{"compound": "MgCd2Zn2O5", "space_group": "P1", "system": "P1 order", "method": "DFT-PBEsol", "atomic volume [Å^3/atom]": 13.4}
{"compound": "V5S4", "space_group": "I4/m", "method": "DFT-PBEsol", "atomic volume [Å^3/atom]": 13.7, "experimental value": "volume 14.47 Å³/atom (diffraction)"}
{"compound": "Ti6Fe2Co3Ir", "space_group": "I4mm", "method": "MACE-MPA-0 (machine-learned potential)", "atomic volume [Å^3/atom]": 13.6}
{"compound": "YAl12", "space_group": "Fm-3m", "method": "DFT-PBEsol", "atomic volume [Å^3/atom]": 24.7}
{"compound": "TaMoCN", "space_group": "P3m1", "system": "+0.5% biaxial strain in the (0001) plane", "method": "SevenNet-0 (machine-learned potential)", "atomic volume [Å^3/atom]": 10.9}
{"compound": "CaIrFeP2", "space_group": "I-4m2", "method": "DFT-r2SCAN", "atomic volume [Å^3/atom]": 15.1}
{"compound": "LuSe5", "space_group": "Cmcm", "system": "3 GPa", "method": "r2SCAN+D3(BJ)", "atomic volume [Å^3/atom]": 24.4}
{"compound": "Ta5Rh4Co", "space_group": "P4/mmm", "method": "DFT-PBEsol", "atomic volume [Å^3/atom]": 15.0}
{"compound": "K5AuCl4", "space_group": "C2/m", "method": "DFT-HSE06", "atomic volume [Å^3/atom]": 33.5}
{"compound": "Zr6GaP2", "space_group": "P-62m", "method": "LDA+SOC", "atomic volume [Å^3/atom]": 18.3}
{"compound": "Ba3FeSn2O9", "space_group": "P-3m1", "system": "under uniaxial strain of +1.6% in the [11-20] direction", "method": "DFT-r2SCAN", "atomic volume [Å^3/atom]": 13.7}
{"compound": "B2PAs", "space_group": "I-42d", "system": "under uniaxial strain of -0.8% in the [001] direction", "method": "PET-MAD-S 1.6 (machine-learned potential)", "atomic volume [Å^3/atom]": 12.6}
{"compound": "CsBiS2", "space_group": "R3m", "method": "DFT-r2SCAN", "atomic volume [Å^3/atom]": 30.8}
{"compound": "Ni4AgPdSn8", "space_group": "C2/m", "system": "(001) in-plane biaxial strain of -2%", "method": "DFT-PBEsol", "atomic volume [Å^3/atom]": 18.7}
{"compound": "Ni5LiP", "space_group": "P4/mmm", "system": "under uniaxial strain of +4.5% in the [110] direction", "method": "PET-OMat-S (machine-learned potential)", "atomic volume [Å^3/atom]": 11.4}
{"compound": "TaMoSi2C4", "space_group": "P3m1", "system": "6 GPa", "method": "DFT-PBEsol", "atomic volume [Å^3/atom]": 11.4}